ilmenite-type magnesium metagermanate by PET-OMat-S (machine-learned potential) -> volume per atom 10.1 Å3/atom; vs measured: volume = 9.67 Å³/atom (diffraction)
HfTiAu (P4/nmm) by HISS+SOC -> calculated VBM–CBM gap 0.00 eV
MoAlB4 (P6/mmm) by DFT (PBEsol) -> lattice parameter along the a axis 2.969 Å, unit cell dimension c 6.706 Å, theoretical density 5.390 g/cm3, average nearest-neighbour interatomic distance 1.942 Å
AlB3P4 (R3m) by DFT (PBEsol) (remark: without LO-TO splitting) -> highest-frequency Γ mode without LO–TO splitting 769 cm^-1
Sr2Si3Al (P-6m2) by MACE-MPA-0 (machine-learned potential) -> min. optical phonon freq. at Γ (imag. as negative) 32.41 cm^-1
Ga3Al2N2Sb3 (R3m) by HSE06 hybrid DFT -> formation energy 0.15 eV per atom
Hf2S3Te (P3m1) by vdW-DF-C09 -> DOS within ~0.2 eV of EF 0.242 states/eV per atom
GeHfN2O (Cm) by DFT (PBEsol) -> B0 118 GPa
Mg2ZrLi (P4/mmm) by DFT (PBEsol) (remark: without LO-TO splitting) -> highest-frequency Γ mode without LO–TO splitting 317 cm^-1
Mn2SiSe4 (Cmmm) by HISS (remark: doubtful) -> calculated VBM–CBM gap 1.25 eV
IrCo2AlGa2 (I4mm) by HSE03 -> calculated VBM–CBM gap 0.00 eV
AlBN2 (R3m), at p = 4.5 GPa by DFT-LDA -> calculated Eg (direct) 3.977 eV
SrAgSn3 (I4mm) by MACE-MPA-0 (machine-learned potential) -> volume per atom 29.1 Å3/atom
Ti2In (Cmcm), under biaxial strain of -1.5% in the (001) plane by r2SCAN meta-GGA (remark: without LO-TO splitting) -> highest-frequency Γ mode without LO–TO splitting 289 cm^-1
Nb3CuN (Pm-3m) by r²SCAN+D3(BJ)-ATM+SOC -> formation energy -0.41 eV per atom
MgCdTe2 (P-4m2), -1.2% biaxial strain in the (001) plane by HSE06 hybrid DFT -> volume per atom 34.2 Å3/atom